formula & symmetry & case & functional & remark & result & experiment \\
\hline
NiCuAl & Imma & - & HSE06 & - & volume per atom 12.6 Å^3/atom & - \\
CaPt$_{3}$B & P4mm & - & PBEsol & - & single-crystal elastic constant C33 240.4 GPa; single-crystal elastic constant C44 13.70 GPa; Poisson's ratio ν$_{H}$ in the Hill approximation 0.404 & - \\
SrCaPt$_{2}$Ge$_{6}$ & Amm2 & same cell size and shape as BaSrPt$_{2}$Ge$_{6}$ & r2SCAN & - & lowest ω$_{opt}$(Γ) (< 0 if imaginary) 74.04 1/cm & - \\
Na3Li3TePo2 & Imm2 & +2.25% uniaxial strain along [001], other dimensions held & HISS+SOC & - & computed electronic band gap 2.04 eV & - \\
lanthanum orthoantimonate (LaSbO$_{4}$) & I4$_{1}$/a & - & WC & - & computed electronic band gap 2.85 eV & - \\
Pb2SnSe2Te & P-3m1 & +4.5% biaxial strain in the (10-10) plane, other dimensions held & rev-vdW-DF2 & without LO-TO splitting & highest-frequency Γ mode without LO–TO splitting 123 1/cm & - \\
Ca$_{2}$TiSnO$_{6}$ & Fm$\bar{3}$m & - & PBEsol & - & mean electronic dielectric constant ε$_{∞}$ 4.944; polarization-averaged long-wavelength refractive index 2.224; extraordinary minus ordinary refractive index 0.000 & - \\
In$_{2}$Ga$_{5}$P$_{7}$ & R3m & - & r2SCAN & - & electron effective mass m* 0.19 mₑ & - \\
NaTl$_{2}$AlF$_{6}$ & Fm$\bar{3}$m & - & HSE06 & - & computed electronic band gap 5.68 eV & - \\
Li2O & Fm-3m & -1% uniaxial strain along [001] & PBEsol+D3(BJ) & - & elastic strain energy 0.484 meV atom⁻¹; uniaxial tensile stress (negative in compression) -2.063 GPa & - \\
cubic manganese hexafluorozirconate & - & +1% (001) biaxial strain, out-of-plane dimension fixed & r2SCAN & - & largest local magnetic moment (spin contribution) 4.446 μ_B; elastic strain energy 2.125 meV atom⁻¹; ⟨σ$_{∥}$⟩ (tension positive) 1.886 GPa & - \\
Cs2PtF4Cl2 & I4/mmm & +2% uniaxial strain along [001] & PBEsol & without LO-TO splitting & highest-frequency Γ mode without LO–TO splitting 554 1/cm & - \\
MgZn$_{2}$O$_{3}$ & I$\bar{4}$m2 & pressurized to 10 GPa & HSE06 & - & computed electronic band gap 3.36 eV & MgZn2O3 (alloy, P63mc): band gap 3.99 eV (film, optical transmission) \\
Rb$_{2}$N$_{3}$I & P4/mbm & - & HSE06 & - & volume per atom 27.4 Å^3/atom & - \\
zinc-blende mercury selenide & F$\bar{4}$3m & - & PBEsol & without LO-TO splitting & highest-frequency Γ mode without LO–TO splitting 125 1/cm & highest zone-centre phonon 133 cm⁻¹ (90 K, Raman scattering) \\
Cs2K3NaH4Cl2 & C2 & - & PET-MAD-S 1.6+D3(BJ) (machine-learned potential) & - & shear modulus (VRH average) 5.85 GPa; isotropic Young's modulus in the Voigt–Reuss–Hill (VRH) scheme 15.28 GPa; Poisson's ratio ν$_{H}$ in the Hill approximation 0.305; longitudinal wave speed c$_{L}$ in a polycrystal 3.052 km s⁻¹; v$_{t}$ (polycrystal) 1.615 km s⁻¹; Θ$_{D}$ (elastic) 173.6 K & - \\
Zn$_{4}$Sb$_{2}$IBr & I$\bar{4}$ & - & HLE17 & - & electron effective mass m* 0.15 mₑ & - \\
SnSi3 & P3m1 & +1.5% biaxial strain in the (0001) plane & r2SCAN & - & a 4.086 Å; c lattice constant 6.658 Å; theoretical density 3.502 g cm⁻³; average nearest-neighbour interatomic distance 2.437 Å; minimum distance from Sn to its nearest neighbors 2.548 Å; longest Sn–neighbour distance in the first coordination sphere 2.612 Å & - \\
BaPtN & P4$_{2}$/mmc & - & PBEsol & - & enthalpy of formation -0.70 eV atom⁻¹ & - \\
MgPtO$_{3}$ & Cmcm & - & r2SCAN & - & theoretical density 8.748 g cm⁻³; average nearest-neighbour interatomic distance 2.021 Å; a 3.028 Å; cell length b 9.504 Å; c lattice constant 7.055 Å; mean Mg-site bond distance (CN = 8) 2.270 Å & - \\
MgLi2SnTe4 & I-4 & at 2 GPa & DD-r²SCANH & - & computed minimum direct energy gap 2.674 eV & - \\
Mn$_{3}$Ga$_{2}$Al & Cmmm & sheared by +1.5% between the [010] and [001] axes & HSE06 & - & electronic density of states near the Fermi level (within about 0.2 eV) 0.352 states/eV per atom; spin polarization near the Fermi level -18.91 %; largest local magnetic moment (spin contribution) 4.277 μ_B & - \\
ZrWAg & P4/nmm & - & PBEsol & without LO-TO splitting & highest-frequency Γ mode without LO–TO splitting 210 1/cm & - \\
Mg3Sn2Se5 & R-3m & - & r²SCANh & - & computed minimum direct energy gap 1.460 eV & - \\
CdHg$_{3}$O$_{4}$ & Pm & +2% (010) biaxial strain, out-of-plane dimension fixed & r²SCAN+D3(BJ) & without LO-TO splitting & highest-frequency Γ mode without LO–TO splitting 577 1/cm & - \\
Pb$_{5}$Se$_{4}$Te & R$\bar{3}$m & +2% (0001) biaxial strain, out-of-plane dimension fixed & SevenNet-0 (machine-learned potential) & - & lowest ω$_{opt}$(Γ) (< 0 if imaginary) 13.66 1/cm & - \\
LuMoO$_{4}$Br & P$\bar{1}$ & uniaxial strain ε = +0.8% along [001] & r2SCAN & - & volume per atom 17.3 Å^3/atom & - \\
CrNi$_{3}$Zn$_{2}$ & P4/mmm & same cell size and shape as MoNi$_{3}$Zn$_{2}$ & r2SCAN & - & average nearest-neighbour interatomic distance 2.516 Å; mean Cr-site bond distance (CN = 12) 2.548 Å & - \\
CrB$_{3}$ & R$\bar{3}$m & same cell size and shape as WB$_{3}$ & HSE03 & doubtful: the average over energy may be far from the value at the Fermi level itself, and can even change the other way & electronic density of states near the Fermi level (within about 0.2 eV) 0.211 states/eV per atom & - \\
Fe$_{2}$IrAl$_{3}$ & P4/mmm & - & r2SCAN & - & net magnetization 0.21 μB/atom & - \\
WGeSi & F222 & - & r2SCAN & - & electronic density of states near the Fermi level (within about 0.2 eV) 0.381 states/eV per atom; direction-averaged ω$_{p}$ 3.361 eV; direction-averaged ρλ 19.91 10⁻¹⁶ Ω m² & - \\
Ga$_{7}$PSb$_{6}$ & I$\bar{4}$m2 & - & PBEsol & - & enthalpy of formation -0.13 eV atom⁻¹ & - \\